DFT results

Calculations on Mg2TiZn6 (P6/mmm) with vdW-DF yield a volume per atom of 16.5 Å3/atom. With r²SCAN, we obtain for Sc6BCSn2 (Fm-3m) a crystallographic density Dx of 4.550 g cm⁻³, a mean nearest-neighbor separation of 2.470 Å, a lattice parameter a of 9.180 Å, a mean bond length at the B site for 6-fold coordination of 2.320 Å and a mean bond length at the C site for 6-fold coordination of 2.270 Å. Calculations on Co2AuSi2 (P4/mbm) with PBEsol yield a second-order elastic constant C33 of 411.1 GPa, a second-order elastic constant C44 of 45.82 GPa, a polycrystalline Poisson's ratio ν (Hill average) of 0.352, a longitudinal wave speed cL in a polycrystal of 5.527 km/s, a S-wave velocity of the polycrystalline material of 2.643 km/s and a Debye temperature ΘD from the average sound velocity of 386.7 K. Calculations on ordered Sb2S0.5Se0.5Te2 (Pm) with LDA yield a ΔHf of -0.15 eV atom⁻¹. With r2SCAN+D3(BJ), we obtain for Sr2GeO4 (P21/m) a theoretical energy gap of 4.39 eV. With PBEsol, we obtain for As4Te3 (R-3m) a lowest zone-center optical phonon frequency (negative if imaginary) of 48.59 cm^-1. With PBEsol, we obtain for FrRuCl2F4 (P-1) (remark: not the ground state) a net magnetization of 0.38 μB/atom. Calculations on MgCd2S2Te (P3m1) (under 1.5 GPa) with evGW@r2SCAN yield a theoretical Eg (direct) of 1.393 eV. Calculations on MgCd2Ir2Ag (I4mm) with LDA yield a density of states N(E) averaged over approximately EF ± 0.4 eV of 0.506 states/eV per atom. With r²SCAN, we obtain for IrCuGaAl (Cmme) a room-temperature resistivity of 22.9 μΩ cm. With r2SCAN-L, we obtain for ordered Mg0.4Zn0.6S0.2Te0.8 (R3m) a volume per atom of 28.1 Å3/atom. With PBEsol, we obtain for Hf2VSi2Ge (Cmmm) (same cell size and shape as Ti2VSi2Ge) (remark: without LO-TO splitting) an ω_max(Γ) of 437 cm^-1. Calculations on Ba2RuBO6 (Fm-3m) with r²SCAN (remark: not the ground state) yield a lowest zone-center optical phonon frequency (negative if imaginary) of -709.8 cm^-1. Calculations on h-TiAl2 ((100) in-plane biaxial strain of -3%) with EAM (force field) yield a volume per atom of 16.1 Å3/atom. In the lab, unstrained TiAl2 (Cmmm) shows a volume of 16.09 Å³/atom (diffraction). Calculations on TiTaRe2 (Pmmm) with LDA yield a ΔHf of -0.29 eV atom⁻¹. Calculations on CoNi2Pd (R-3m) with r²SCAN (remark: without LO-TO splitting) yield an ω_max(Γ) of 290 cm^-1.